First-principles data

Formula & Space group & Case & Theory & Remark & Result & experiment \\
\hline
CrAu3 & Pm-3m & -2% biaxial strain in the (001) plane & DFT-PBEsol & - & theoretical density 16.32 g cm⁻³; mean nearest-neighbour distance 2.801 Å; shortest Cr–neighbor distance in the first coordination shell 2.801 Å; maximum first-shell Cr–neighbour separation r_max 2.876 Å; relative change in the (001) interplanar spacing 3.182 % & - \\
CoNi2Hg & P4/mmm & - & WC & - & atomic volume 12.8 Å3/atom & - \\
Y2ZrO2 & I4/mmm & - & DFT (r2SCAN) & - & B0 62 GPa & - \\
Mg3Pd4Ga2 & P-3m1 & -2.4% (0001) biaxial strain & hybrid DFT (HSE06) & - & calculated band gap 0.00 eV & - \\
MgTaCu4 & F-43m & +1.5% (001) biaxial strain & EAM (force field) & - & atomic volume 14.6 Å3/atom & - \\
Be2SnSiPAs3 & P1 & - & DFT (r2SCAN) & - & electron effective mass m* 0.30 m_0 & - \\
Sn3Ge2Si7 & P3m1 & - & MACE-MPA-0 (machine-learned potential) & - & atomic volume 24.4 Å3/atom & - \\
TiPt2Al & P4/mmm & -3% (001) biaxial strain & PET-MAD-S 1.6 (machine-learned potential) & - & atomic volume 14.3 Å3/atom & - \\
Na2SiMoN4 & I-4 & +1.5% (001) biaxial strain & hybrid DFT (HSE06) & - & calculated smallest direct gap 3.704 eV; E_strain 2.185 meV atom⁻¹; half-trace of the in-plane stress tensor (compression negative) 1.710 GPa & - \\
BaSiP2O8 & C2/m & -2.4% biaxial strain in (001), no Poisson relaxation & DFT-PBEsol & - & electron effective mass m* 0.52 m_0 & - \\
Co3Ni & P-6m2 & pressure: 8 GPa & DFT-PBEsol & - & atomic volume 10.0 Å3/atom & - \\
Zn2Sb2O7 & C2/m & -1.2% strain applied along the [001] axis & DFT (r2SCAN) & doubtful: the cell may not be fully relaxed & hole conductivity effective mass (directional harmonic mean) 2.607 m_0; E_strain 0.187 meV atom⁻¹ & - \\
HfVSn3S10 & P3m1 & - & DFT (LDA) & - & magnetic moment per atom 0.07 μ_B/atom & - \\
NiTi austenite & - & pressure: 8 GPa & DFT-PBEsol & doubtful: two programs disagree under PBEsol & RI at 589 nm 2.552 & - \\
C6Br6 & P2_1/c & - & r²SCANh & - & calculated smallest direct gap 3.528 eV & - \\
B2S2O9 & C2 & - & HSE06+D3 & - & atomic volume 10.8 Å3/atom & - \\
ordered Sn0.375Ge0.625Se & Cm & - & PET-MAD-S 1.6 (machine-learned potential) & doubtful: it relaxed to a cell whose proportions differ from the given one's by over 8% & B0 31 GPa & - \\
Mg2CuAlSe4 & I-42m & - & SCAN & - & electron effective mass m* 0.18 m_0 & - \\
C10H8BrNO2S & P-1 & - & SevenNet-0+D3(BJ) (machine-learned potential) & doubtful: it relaxed to a cell whose proportions differ from the given one's by over 8% & E_f -0.13 eV/atom & - \\
Pb2HgSnS4 & Pmm2 & - & TASK & doubtful & RI at 589 nm 4.101 & - \\
MgAuAs & P6_3/mmc & - & DFT (LDA) & - & atomic volume 19.1 Å3/atom & - \\
MgCdIn4Se8 & R3m & - & hybrid DFT (HSE06) & - & calculated smallest direct gap 0.517 eV & - \\
AuCu2Sn4 & R-3m & - & PET-OMat-S (machine-learned potential) & - & B0 69 GPa & - \\
Mn3Sn & Fm-3m & -1.5% uniaxial strain along [001] & PET-OMat-S (machine-learned potential) & not the ground state & atomic volume 13.7 Å3/atom & unstrained Mn3Sn (P63/mmc): volume = 15.77 Å³/atom (diffraction) \\
hafnium ditelluride & P-3m1 & - & DFT-PBEsol & - & lowest zone-center optical phonon frequency (negative if imaginary) 103.3 cm⁻¹ & - \\
TaW2S6 & Cm & - & GAM & - & density of states N(E) averaged over approximately EF ± 0.2 eV 0.305 states/eV per atom & - \\
Zr6FeGaSn & P-6 & -3% biaxial strain in (0001), no Poisson relaxation & DFT-PBEsol & - & density of states N(E) averaged over approximately EF ± 0.2 eV 1.092 states/eV per atom; E_strain 31.67 meV atom⁻¹; half-trace of the in-plane stress tensor (compression negative) -8.901 GPa & - \\
ScCuOTe & R-3m & - & SevenNet-0 (machine-learned potential) & - & atomic volume 17.4 Å3/atom & - \\
Ga2AlN2P & P6_3mc & - & r²SCAN+rVV10 & - & a 3.382 Å; cell length c 16.82 Å; theoretical density 4.493 g cm⁻³; mean nearest-neighbour distance 1.987 Å; shortest Ga–neighbor distance in the first coordination shell 1.944 Å; maximum first-shell Ga–neighbour separation r_max 2.040 Å & - \\
Cu2ZnSnS2Se2 & Fmm2 & - & DFT-PBEsol & - & B0 73 GPa & - \\
Mg2Hg2ZnTe5 & R3m & - & DFT-PBEsol & - & density of states N(E) averaged over approximately EF ± 0.2 eV 0.444 states/eV per atom & - \\
Co2AgCu & R-3m & spins up-up-down-down & DFT-PBEsol & - & mean nearest-neighbour distance 2.520 Å & - \\